Q: What does GGA-PBEsol give for MgS in P63mc?
A: The ρ_calc is 2.078 g/cm3, the nearest-neighbor distance averaged over all atoms is 2.445 angstrom, the lattice constant a is 4.003 angstrom, the cell length c is 19.48 angstrom and the mean distance between the magnesium site and the 4 closest atoms is 2.446 angstrom.
Measurements on MgS (Fm-3m) find a density of 2.7 g/cm³.

Task: estimate the GGA-PBEsol result for Hg₃PSb in #25.
Answer: ρ_calc 9.326 g/cm3, nearest-neighbor distance averaged over all atoms 2.718 angstrom, lattice constant a 4.347 angstrom, b-axis length 4.546 angstrom, cell length c 6.798 angstrom and avg. 1NN shell distance (Hg site) 2.986 angstrom

Task: estimate the GGA-PBEsol result for YPt₂Si₂ in #129.
Answer: ρ_calc 10.53 g/cm3, nearest-neighbor distance averaged over all atoms 2.552 angstrom, lattice constant a 4.151 angstrom, cell length c 9.802 angstrom and mean distance between the yttrium site and the 18 closest atoms 3.247 angstrom

Q: What does r²SCAN give for ordered Mg₀.₂₅Cd₀.₅Zn₀.₂₅Se in #160?
A: The ρ_calc is 4.908 g/cm3, the nearest-neighbor distance averaged over all atoms is 2.550 angstrom, the lattice constant a is 4.218 angstrom, the cell length c is 41.54 angstrom and the mean distance between the selenium site and the 4 closest atoms is 2.589 angstrom.

Q: What does GGA-PBE give for cubic GaSb?
A: The ρ_calc is 5.298 g/cm3, the nearest-neighbor distance averaged over all atoms is 2.691 angstrom, the lattice constant a is 6.215 angstrom and the mean distance between the gallium site and the 4 closest atoms is 2.691 angstrom.
Experiment gives it a density of 5.6 g/cm³ (zincblende, 300 K) and a = 6.096 Å (zincblende, 300 K).

Task: estimate the GGA-PBEsol result for wurtzite BeO in #186.
Answer: ρ_calc 3.014 g/cm3, nearest-neighbor distance averaged over all atoms 1.646 angstrom, lattice constant a 2.696 angstrom, cell length c 4.378 angstrom and mean distance between the oxygen site and the 4 closest atoms 1.648 angstrom
Experiment gives it a density of 2.9 g/cm³ (ceramic, 99.5% BeO) and a = 2.7, c = 4.39 Å (hexagonal).

Q: What does PBE+D3(BJ) give for Li₃AgAuH₅ in #44?
A: The ρ_calc is 5.955 g/cm3, the nearest-neighbor distance averaged over all atoms is 1.826 angstrom, the lattice constant a is 3.213 angstrom, the b-axis length is 3.345 angstrom, the cell length c is 17.16 angstrom and the avg. 1NN shell distance (H site) is 1.914 angstrom.

Q: What does GGA-PBEsol give for Sr₂HfNbO₆ in #123?
A: The ρ_calc is 6.707 g/cm3, the nearest-neighbor distance averaged over all atoms is 2.189 angstrom, the lattice constant a is 4.063 angstrom, the cell length c is 8.140 angstrom and the mean distance between the niobium site and the 6 closest atoms is 2.021 angstrom.

Task: estimate the GGA-PBEsol result for A15 Ta₃Au (+3% biaxial strain in the (110) plane).
Answer: ρ_calc 17.20 g/cm3, nearest-neighbor distance averaged over all atoms 2.675 angstrom, distance from gold to the closest atom in its first coordination shell 2.871 angstrom, longest Au–X distance (X = first-shell neighbor) 2.962 angstrom and lattice strain perpendicular to the (110) planes -2.923 %

Q: What does r²SCAN give for K2AgSbBr6 in Fm-3m?
A: The ρ_calc is 3.793 g/cm3, the nearest-neighbor distance averaged over all atoms is 3.011 angstrom, the lattice constant a is 11.13 angstrom and the mean distance between the bromine site and the 2 closest atoms is 2.782 angstrom.

Task: estimate the GGA-PBEsol result for Fe₄P in #221.
Answer: ρ_calc 6.205 g/cm3, nearest-neighbor distance averaged over all atoms 2.211 angstrom, lattice constant a 4.083 angstrom and mean distance between the phosphorus site and the 6 closest atoms 2.042 angstrom
Experiment gives Fe4P (amorphous) a density of 7.13 g/cm³.

Q: What does GGA-PBEsol give for PdCo₂ in #15?
A: The ρ_calc is 10.40 g/cm3, the nearest-neighbor distance averaged over all atoms is 2.487 angstrom, the lattice constant a is 4.473 angstrom, the b-axis length is 7.682 angstrom, the cell length c is 4.428 angstrom and the lattice angle β of the conventional cell is 109.8 degrees.

Q: What does GGA-PBEsol give for ordered ZnSe₀.₅Te₀.₅ in #160?
A: The ρ_calc is 5.579 g/cm3, the nearest-neighbor distance averaged over all atoms is 2.487 angstrom, the lattice constant a is 4.142 angstrom, the cell length c is 20.27 angstrom and the mean distance between the zinc site and the 4 closest atoms is 2.538 angstrom.

Q: What does GGA-PBEsol give for NiFe in #47?
A: The ρ_calc is 8.835 g/cm3 and the nearest-neighbor distance averaged over all atoms is 2.469 angstrom.
Measurements on NiFe (tetrataenite, P4/mmm) find a density of 8.275 g/cm³ (calculated from cell).

Task: estimate the r²SCAN result for ordered PbZnS₁.₅Se₀.₅ in #156.
Answer: ρ_calc 5.538 g/cm3, nearest-neighbor distance averaged over all atoms 2.524 angstrom, lattice constant a 3.979 angstrom, cell length c 15.75 angstrom and mean distance between the lead site and the 4 closest atoms 2.858 angstrom

Q: What does GGA-PBE give for Cu2GaAlTe4 in I-4 (remark: doubtful)?
A: The ρ_calc is 5.389 g/cm3.

Q: What does GGA-PBE give for In₂ScAlO₆ in #123?
A: The ρ_calc is 5.555 g/cm3, the nearest-neighbor distance averaged over all atoms is 2.052 angstrom, the lattice constant a is 3.925 angstrom, the cell length c is 7.716 angstrom and the mean distance between the indium site and the 12 closest atoms is 2.760 angstrom.

Task: estimate the rev-vdW-DF2 result for PtSTe in #187.
Answer: ρ_calc 9.157 g/cm3, nearest-neighbor distance averaged over all atoms 2.607 angstrom, lattice constant a 3.627 angstrom, cell length c 11.29 angstrom and mean distance between the platinum site and the 6 closest atoms 2.607 angstrom

Q: What does GGA-PBE give for CoNiSi₂Sb₂ in #160?
A: The ρ_calc is 6.681 g/cm3, the nearest-neighbor distance averaged over all atoms is 2.486 angstrom, the lattice constant a is 4.268 angstrom, the cell length c is 19.72 angstrom and the mean distance between the antimony site and the 10 closest atoms is 2.804 angstrom.

Task: estimate the GGA-PBEsol result for cubic CdS in #216 (-1% uniaxial strain along [001]).
Answer: ρ_calc 4.843 g/cm3, nearest-neighbor distance averaged over all atoms 2.525 angstrom, distance from cadmium to the closest atom in its first coordination shell 2.525 angstrom, longest Cd–X distance (X = first-shell neighbor) 2.525 angstrom and mean transverse normal strain 0.429 %
Experiment gives unstrained CdS (sphalerite, F-43m) a density of 4.826 g/cm³.

Task: estimate the GGA-PBEsol result for Mn3PtF8 in P-42m.
Answer: ρ_calc 5.852 g/cm3, nearest-neighbor distance averaged over all atoms 2.112 angstrom, lattice constant a 5.141 angstrom, cell length c 5.495 angstrom and mean distance between the platinum site and the 4 closest atoms 2.176 angstrom

Q: What does PBE+D3(BJ) give for Pb₂Pd in #139?
A: The ρ_calc is 12.21 g/cm3, the nearest-neighbor distance averaged over all atoms is 2.964 angstrom, the lattice constant a is 3.405 angstrom, the cell length c is 12.22 angstrom and the mean distance between the lead site and the 4 closest atoms is 2.964 angstrom.

Q: What does GGA-PBEsol give for ordered NiZn₀.₅Hg₀.₅Sb₂ in #164?
A: The ρ_calc is 8.795 g/cm3, the nearest-neighbor distance averaged over all atoms is 2.619 angstrom, the lattice constant a is 4.234 angstrom, the cell length c is 21.17 angstrom and the mean distance between the nickel site and the 8 closest atoms is 2.650 angstrom.

Q: What does GGA-PBEsol give for Al₄NP₂As in #160?
A: The ρ_calc is 2.929 g/cm3, the nearest-neighbor distance averaged over all atoms is 2.206 angstrom, the lattice constant a is 3.717 angstrom, the cell length c is 36.80 angstrom and the avg. 1NN shell distance (Al site) is 2.282 angstrom.